cubic PbSrHf2O6 [Fm-3m, #225] by MACE-MPA-0 (machine-learned potential) (remark: without LO-TO splitting) → highest-frequency Γ mode without LO–TO splitting 808 cm⁻¹
monoclinic Ga3Al3N5As [Cm, #8], +2% biaxial strain in the (001) plane by r2SCAN meta-GGA → N(E) within ~0.4 eV of EF 0.033 states/eV per atom
orthorhombic Ta2O5 [Pmm2, #25], +0.75% shear strain between [001] and [100] by optB88-vdW → average electron effective mass 0.57 m_0
hexagonal Nb5CN4 [P-6m2, #187], at 3 GPa by DFT (PBEsol) → a-axis length 2.942 angstrom, lattice parameter c 14.22 angstrom, volumetric mass density 8.299 g cm⁻³, average nearest-neighbor distance ⟨dNN⟩ 2.203 angstrom, shortest N nearest-neighbour distance 2.192 angstrom, longest center-to-vertex distance in the N coordination polyhedron 2.245 angstrom
BiO2 [P42/mnm], started as rutile by r²SCAN+rVV10 → formation energy per atom -1.13 eV per atom
ZnSnO3 [C2/m], +1.5% shear strain between [100] and [010] by DFT (PBE) → average nearest-neighbor distance ⟨dNN⟩ 1.988 angstrom, shortest Sn nearest-neighbour distance 2.003 angstrom, longest center-to-vertex distance in the Sn coordination polyhedron 2.230 angstrom
monoclinic CdMnSe2 [Cm, #8] by DFT (PBEsol) → a-axis length 7.181 angstrom, b 4.210 angstrom, lattice parameter c 7.239 angstrom, volumetric mass density 5.230 g cm⁻³, average nearest-neighbor distance ⟨dNN⟩ 2.519 angstrom, β (conventional cell) 109.3 deg
PbSnSTe [R3m], -0.5% biaxial strain in the (0001) plane by MACE-MPA-0 (machine-learned potential) → average volume per atom 30.5 Å³/atom
PdCuNiSn [Pmn21] by DFT (PBE) → formation energy per atom -0.21 eV per atom
triclinic Hf3ZrO8 [P1, #1] by SCAN → harmonic mean of the directional hole effective masses 1.883 m_0
orthorhombic Ag3Zn3CdSn [Pmm2, #25], +1.6% biaxial strain in the (100) plane by DFT (PBEsol) (remark: doubtful: the k-mesh, or the interpolation on it, may be too coarse) → N(E) within ~0.2 eV of EF 0.285 states/eV per atom
rhombohedral Bi2Se3 by GFN1-xTB (tight binding) → softest optical mode frequency at q = 0 (negative if unstable) 46.13 cm⁻¹
rhombohedral InAlPAs [R3m, #160], +1% biaxial strain in the (0001) plane by HSE06@PBE → computed lowest direct bandgap 1.475 eV
4H-SiC [P6_3mc, #186], -4.5% biaxial strain in the (0001) plane, other dimensions held by DFT (PBEsol) (remark: without LO-TO splitting) → highest-frequency Γ mode without LO–TO splitting 978 cm⁻¹; vs experimental value: unstrained SiC (3-layer polytype, F-43m): highest zone-centre phonon 795 cm⁻¹ (Raman)
hexagonal Ga2TeSe [P-6m2, #187] by DFT-LDA → G_Hill 18.41 GPa, VRH Young's modulus 46.38 GPa, C11 85.99 GPa, C12 22.72 GPa, C13 14.22 GPa, C33 39.11 GPa
rhombohedral Li2TaOsO6 [R3, #146] by PW91 → total magnetic moment per atom 0.27 μB/atom